Computed values

As measured, Ni2Ga3 (P-3m1) has a volume of 13.89 Å³/atom (diffraction). When the Ni-Ga compound Ni$_{2}$Ga$_{3}$ (P$\bar{3}$m1, #164) is calculated with r²SCAN, the average volume per atom is 14 Å³/atom.
When the sodium iron phosphide Na$_{2}$FeP (P4/nmm, #129) is calculated with r²SCAN, the bulk modulus is 23 GPa.
We ran r²SCAN on the terbium magnesium sulfide Tb$_{2}$MgS$_{4}$ (Cmc2$_{1}$, #36) (remark: 4f moments left out) and found that its net magnetization is 0.0 Bohr magnetons per atom.
We ran r²SCAN on the rubidium silver iron fluoride Rb$_{2}$AgFeF$_{6}$ (Fm$\bar{3}$m, #225) and found that its net magnetization is 0.0 Bohr magnetons per atom.
When the lithium beryllium antimonide LiBeSb (P6$_{3}$mc, #186) is calculated with HSE, the computed minimum vertical gap between the valence and conduction bands is 1.77 eV.
When H₇Mg₂Mn (Imm2) is calculated with r²SCAN, the ΔE$_{f}$ is -0.2 eV per atom.
We ran an independent-particle absorption spectrum (r2SCAN+rVV10, shifted to HSE06's gap) on Ta$_{2}$SeI$_{6}$ (P$\bar{1}$, #2) (gap: HSE06, wavelength: 589, thickness: 500) and found that its computed absorption onset relative to the band gap is 0.16 eV, its spread in the absorption edge across light polarizations is 0.13 eV, its optical absorption coefficient α at 589 nm is 11.64 per μm, its theoretical maximum solar cell efficiency for a film 500 nm thick is 27.6 %, its real part of the complex refractive index at 589 nm is 3.16 and its Δn at 589 nm is 0.692.
When titanium diselenide (P$\bar{3}$m1, #164) is calculated with GGA-PBE, the ΔE$_{f}$ is -1.1 eV per atom.
We ran r²SCAN on the lanthanum molybdenum carbide LaMoC$_{2}$ (P6$_{3}$/mmc, #194) and found that its volumetric mass density is 7.46 g/cc, its decomposition energy ΔE$_{d}$ (compound minus competing phases) is 117 meV per atom, its cohesive energy is 6.36 eV per atom and its DOS at the Fermi level is 0.42 per eV per atom.
When the barium calcium gold germanide BaCaAu$_{2}$Ge$_{2}$ (P$\bar{3}$m1, #164) (no spin) is calculated with r²SCAN, the bulk modulus is 62 GPa.
Measurements on NaBF4 (Cmcm) find a formation enthalpy of -1844.7 kJ/mol (298 K). When sodium fluoroborate (I$\bar{4}$2m, #121) is calculated with GGA-PBE, the ΔE$_{f}$ is -2.9 eV per atom.
We ran HSE on FeMnO₄Sc (Imma) and found that its net magnetization is 0.0 Bohr magnetons per atom.
When the sodium gold bromide NaAuBr$_{4}$ (P$\bar{1}$, #2) is calculated with r2SCAN+rVV10, the ΔE$_{f}$ is -0.7 eV per atom.
When the nickel palladium selenide Ni$_{2}$PdSe$_{3}$ (P6$_{3}$/mcm, #193) is calculated with r²SCAN, the net magnetization is 0.0 Bohr magnetons per atom.
We ran r²SCAN on β-YF3-type ytterbium trifluoride (remark: the magnetic order is undecided) and found that its max. atomic moment is 0.98 μB, its magnetisation μ$_{0M}$ is 0.25 T and its FM stabilisation energy against the most favourable competing order is 0.0 meV per magnetic atom.
When the La-Ni-In compound LaNiIn$_{2}$ (Cmcm, #63) is calculated with r²SCAN, the bulk modulus is 72 GPa.